Calculated properties

According to r2SCAN meta-GGA, AgGaSiSe4 (I-4) has a formation energy per atom of -0.5 eV/atom.
At the r2SCAN meta-GGA level, hexagonal perovskite BaLa4Ti4O15 shows an optical dielectric constant of 5.59, a min. optical phonon freq. (Γ point) of 46 cm⁻¹, an ω_max(Γ) with LO–TO splitting of 765 cm⁻¹ and an average polar-mode frequency ⟨ω⟩ of 107 cm⁻¹.
According to r2SCAN meta-GGA, LuTaN2 (P63/mmc) has a ρ of 13.80 g/cm³, an energy above the convex hull of competing phases of -13 meV/atom and a cohesive energy of 7.19 eV/atom.
At the HSE06 hybrid DFT level, potassium plumbite (P-1) shows a computed band gap of 2.7 eV.
At the optB86b-vdW level, Li2PdPt (P-6m2) shows a volume of 14 A^3/atom.
According to HSE06 hybrid DFT, Sr3Cu2S2F4 (I4/mmm) has a computed band gap of 3.0 eV.
According to r2SCAN+rVV10, KCoO2 (R-3m) has a volume of 11 A^3/atom. As measured, KCoO2 (P4/nmm) has a volume of 14.36 Å³/atom (diffraction).
At the the learned potential PET-MAD, at its own relaxed structure and not DFT's level, BaIrN (P42/mmc) shows a V_0 (MLIP-relaxed structure) of 21.04 A^3/atom, an E_f (MLIP energies, MLIP-relaxed geometries) of -0.621 eV/atom and an energy relative to competing phases from a machine-learning potential at its own optimized geometries of -55 meV/atom.
According to r2SCAN meta-GGA, Na2Sn2O3 (C2) has an optical dielectric constant of 4.91, a minimum optical vibrational frequency of -85 cm⁻¹ and an ω_max(Γ) with LO–TO splitting of 694 cm⁻¹.
According to r2SCAN, from the optical spectrum, Li2MgPt (F-43m) has an ω_p,intra of 6.08 eV.
At the HSE06 hybrid DFT level, bismuth telluroiodide (P3m1) shows a computed band gap of 1.7 eV. Experiment gives it an optical gap of 0.45 eV (295 K, indirect edge, includes energy of participating phonon, absorption edge).
At the HSE06 hybrid DFT level, FeIn2GaSe4 (P1) shows a computed band gap of 0.9 eV.
At the r2SCAN+rVV10 level, Zn2PCl (P-4m2) shows a computed band gap of 2.1 eV.
According to r2SCAN meta-GGA, Ca2SbO3(OH)3 (Cm) has a formation energy per atom of -2.0 eV/atom.
At the r2SCAN+rVV10 with independent particles and HSE06's gap level, Tc4O11F6 (P-1) shows an electronic contribution to the relative permittivity at the independent-particle level of 4.85, a polarization-dependent absorption edge shift of 0.36 eV, a photovoltaic efficiency limit for an absorber thickness of 500 nm of 14.1 % and an absorption coefficient at 589 nm of 0.00 per μm.
According to r2SCAN+rVV10, Rb2MgGeCl6 (P21) has a ρ of 3.01 g/cm³ and a cohesive energy of 3.44 eV/atom.